- hcp Cd, spin polarization neglected: r²SCAN volume 21.9 Å³/atom; vs expt.: Cd (P63/mmc): volume 21.59 Å³/atom (diffraction)
- Ca3Cu12PdSn16O48 [Fmm2]: HSE06 volume 11.2 Å³/atom
- CdIn$_{4}$As$_{4}$Se [R3m]: HSE06+D3 volume 27.4 Å³/atom
- SnV$_{3}$O$_{9}$ [Cc]: r2SCAN+U volume 16.2 Å³/atom
- LiVOF4 [P-1]: r²SCAN volume 11.7 Å³/atom
- CaY2Ga6 [P6/mmm]: r²SCAN volume 21.4 Å³/atom
- Ir$_{4}$Zn$_{3}$Si [I4/mmm]: r²SCAN volume 13.3 Å³/atom
- Zr$_{3}$TeCl$_{7}$ [P3m1]: r2SCAN+rVV10 volume 27.9 Å³/atom
- Ba$_{8}$PbGe$_{7}$O$_{24}$ [P1]: HSE06 volume 17.5 Å³/atom
- Cu$_{8}$AgAl$_{27}$As$_{18}$Se$_{18}$ [P$\bar{4}$m2]: r2SCANh volume 22.3 Å³/atom
- Ca$_{3}$Ni$_{8}$In$_{4}$ [P6$_{3}$mc]: PBEsol volume 16.8 Å³/atom; vs expt.: volume 17.55 Å³/atom (diffraction)
- Ca$_{3}$Fe$_{2}$TiO$_{8}$ [P2$_{1}$]: r2SCAN+U volume 12.0 Å³/atom